HSE06 run on chalcopyrite CuGaSe2 finished: calculated direct band gap = 1.34 eV [experiment: band gap = 1.67 eV (chalcopyrite, direct)]
HSE06 run on KClO3 (space group No. 160) finished: calculated direct band gap = 7.07 eV, theoretical density = 2.33 g/cc, formation energy with respect to competing phases = 158 meV atom⁻¹ [experiment: KClO3 (P21/m): band gap = 8.0 eV (reflection and photoemission yield spectra), density = 2.3 g/cm³ (293 K, from specific gravity)]
HSE06 run on BiAsO4 (space group I41/amd) finished: calculated direct band gap = 4.81 eV
r²SCAN run on AgSr2YS4 (space group No. 65) finished: calculated direct band gap = 2.87 eV
HSE06 run on BaCu2SnSe4 (space group No. 40) finished: calculated direct band gap = 1.54 eV, bandgap calculated with spin–orbit coupling (SOC) = 1.47 eV [experiment: band gap = 1.8 eV, band gap = 1.72 eV (powder)]
HSE06 run on Ba2HgAs2 (space group Cmc21) finished: calculated direct band gap = 0.64 eV
HSE06 run on arsenopyrite-type RuSbTe (space group No. 14) finished: calculated direct band gap = 1.57 eV [experiment: band gap = 0.5 eV (thermal gap, from data above 500 K, resistivity vs temperature)]
HSE06 run on Ba4SnS5 (space group No. 139) finished: calculated direct band gap = 1.49 eV, theoretical density = 4.38 g/cc, formation energy with respect to competing phases = 66 meV atom⁻¹
HSE06 run on Cs3BSb2 (space group No. 14) finished: calculated direct band gap = 2.07 eV, bandgap calculated with spin–orbit coupling (SOC) = 1.88 eV
HSE06 run on As2SO6 (space group No. 5) finished: calculated direct band gap = 5.61 eV
r2SCAN+rVV10 run on PbBrF (space group No. 166) finished: calculated direct band gap = 3.46 eV
HSE06 run on Tl2SnF6 (space group No. 164) finished: calculated direct band gap = 5.55 eV
HSE06 run on RbCuTiTe3 (space group C2221) finished: calculated direct band gap = 1.66 eV
HSE06 run on Cs3GaWO6 (space group No. 10) finished: calculated direct band gap = 4.87 eV
r²SCAN run on ZnGaON (space group Pmc21) finished: calculated direct band gap = 0.83 eV
r²SCAN run on KPbF3 (space group R3c) finished: calculated direct band gap = 4.94 eV
HSE06 run on LaAcCl4F2 (space group P-6m2) finished: calculated direct band gap = 5.95 eV
HSE06 run on InCl (space group No. 225) finished: calculated direct band gap = 1.85 eV
HSE06 run on CsAuSe2 (space group No. 127) finished: calculated direct band gap = 2.10 eV, bandgap calculated with spin–orbit coupling (SOC) = 1.71 eV
HSE06 run on Sillén X1 phase BaBiO2Br finished: calculated direct band gap = 4.33 eV
HSE06 run on α-ZnAl2S4 finished: calculated direct band gap = 3.46 eV
HSE06 run on ordered Mg0.5Cd0.5As2 (space group No. 22) finished: calculated direct band gap = 1.53 eV, theoretical density = 4.88 g/cc, formation energy with respect to competing phases = 24 meV atom⁻¹
r²SCAN run on LiLuMgN2 (space group No. 156) finished: calculated direct band gap = 2.14 eV
HSE06 run on LiMgAlSe3 (space group Cm) finished: calculated direct band gap = 3.18 eV, theoretical density = 3.37 g/cc, formation energy with respect to competing phases = 25 meV atom⁻¹